Calculated properties

| crystal | symmetry | system | theory | remark | calculated direct band gap [eV] | experimental value |
|---|---|---|---|---|---|---|
| Al2 Br1 Sb1 | Cm | on the lattice of Ga2SbBr | PBE+D3 | - | 0.471 | - |
| Al2 As1 O8 P1 | I-4 | +2.4% biaxial strain in the (001) plane | DFT-r2SCAN | - | 5.305 | - |
| S5 Se3 Sn4 | Cm | at 4 GPa | DFT (LDA) | doubtful: the gap is so narrow that the bands may be crossed or inverted | 0.452 | SnS1.25Se0.75 (alloy, P-3m1) at ambient pressure: optical gap 1.71 eV (300 K, piezoreflectance) |
| Mg7 Se6 Te2 Zn1 | Amm2 | - | PBE0@PBE | - | 3.297 | - |
| BaAlSiH | P3m1 | -1.6% biaxial strain in the (0001) plane | GW (G₀W₀@LDA) | - | 1.490 | - |
| diamond-cubic germanium | Fd-3m | - | DFT (LDA) | - | 0.307 | - |
| PbS2O5 | P21/c | +1% biaxial strain in the (001) plane | DFT-PBEsol | - | 3.643 | - |
| cubic argentous oxide | Pn-3m | - | DFT-HSE06 | - | 1.176 | band gap 1.2 eV (300 K) |
| GST-225 | Cm | -2.4% uniaxial strain along [010] | DFT-PBEsol | doubtful: the gap is so narrow that the bands may be crossed or inverted | 0.157 | unstrained Ge2Sb2Te5 (hexagonal, P-3m1): optical gap 0.5 eV |
| Ge3 S1 Se2 | P-3m1 | - | B3LYP | - | 0.818 | - |
| C2 Si1 Ti1 | P6₃mc | +1.6% biaxial strain in the (11-20) plane | GW (G₀W₀@PBE) | - | 1.691 | - |
| Al1 In3 P3 Sb1 | R3m | - | DFT-HSE06 | - | 0.952 | - |
| Ga2Al2P3As | Pm | +2.4% uniaxial strain along [100] | DFT-PBEsol | - | 1.273 | - |
| Ge1 O8 Si2 Sn1 | Immm | - | DFT-PBEsol | - | 2.450 | - |
| Al2 La1 O6 Y1 | I-42m | - | DFT-r2SCAN | - | 4.218 | - |
| Bi3 Sb1 Se2 Te4 | - | sheet, +1.5% biaxial strain in its plane | PBE+rVV10L | - | 1.094 | - |
| MgCdS2 | P3m1 | on the lattice of MgCdSe2 | HSE06@PBE | - | 2.361 | - |
| Cd5SSe4 | R3m | +3% biaxial strain in the (001) plane | DFT-HSE06 | - | 1.451 | - |
| Cd2 Cl6 Zn1 | - | sheet | DFT-PBEsol | - | 3.896 | - |
| Al3 Ga3 In2 N8 | Pm | - | PBE0@PBE | - | 3.323 | - |
| K2Zn3Te4 | P-43m | at 1 GPa | DFT-PBE | - | 0.865 | - |
| stannic oxide | P3₂21 | - | PBE0 | - | 4.142 | SnO2 (rutile, P42/mnm): band gap 3.5 eV |
| Li1 O2 Sb1 | R-3m | - | PBE0@PBE | - | 2.787 | - |
| cuprous aluminum chloride | P2/m | -2.4% uniaxial strain along [100] | DFT-HSE06 | - | 3.668 | unstrained CuAlCl4 (P-42c): optical gap 4.3 eV (powder, diffuse reflectance edge) |
| Mo3 S8 W1 | Pmm2 | -0.75% biaxial strain in the (010) plane | DFT (LDA) | - | 1.437 | - |
| C1 K1 O2 | Pbam | +1.5% shear strain between [010] and [001] | DFT-HSE06 | - | 4.471 | - |
| Al5 As3 Ga1 P3 | Cm | on the lattice of InAl5P3As3 | PBE0@PBE | - | 2.897 | - |
| Ga1 In1 N2 | Cm | -0.75% biaxial strain in the (010) plane | DFT (LDA) | - | 0.660 | In0.5Ga0.5N (alloy, wurtzite, P63mc): band gap 1.75 eV (film, 295 K, optical absorption) |
| Bi1 Sb1 Se1 Te2 | Cm | +1.5% biaxial strain in the (001) plane | HSE06@PBE | - | 0.603 | - |
| beta-TaNO | P21/c | - | HSE06@PBE | - | 3.517 | smallest direct gap 2.67 eV (powder, optical) |
| As1 Ba2 Cl2 Cs1 | P-6m2 | +2.25% uniaxial strain along [11-20], other dimensions held | HSE06@PBE | - | 1.626 | - |
| wurtzite indium(III) phosphide | P6₃mc | +2.25% shear strain between [11-20] and [1-100] | B3PW91 | - | 1.417 | InP (wurtzite, P63mc): band gap 1.49 eV (nanostructure, 10 K, transient Rayleigh scattering) |